formula & space group & expt. & functional & remark & energy of formation [eV/atom] \\
\hline
Ag3PS3 & R3c & - & GGA-PBEsol & - & -0.10 \\
orthorhombic ordered Hf$_{0.5}$Zr$_{0.5}$O$_2$ & P2$_1$2$_1$2$_1$ & - & LDA & doubtful: it includes the strain energy of another functional's geometry & -3.91 \\
rhombohedral RuAlBiTiO$_6$ & R3 & - & GGA-PBE & - & -1.89 \\
Au2AgSn3 & P-6m2 & - & MACE-MPA-0 (machine-learned potential) & - & -0.12 \\
NaYF4 & R-3m & NaYF4 (alloy, P-6): formation enthalpy = -2311 kJ/mol (298 K, oxide melt solution calorimetry) & PET-MAD-S 1.6 (machine-learned potential) & - & -3.97 \\
triclinic Ti$_2$SiGeN$_4$O$_2$ & P1 & - & MACE-MPA-0+D3(BJ) (machine-learned potential) & - & -1.48 \\
YSc3InN5 & Imm2 & - & optB88-vdW & doubtful: it includes the strain energy of another functional's geometry & -1.63 \\
CdIn2Se4 & P-42m & - & GGA-PBEsol & - & -0.53 \\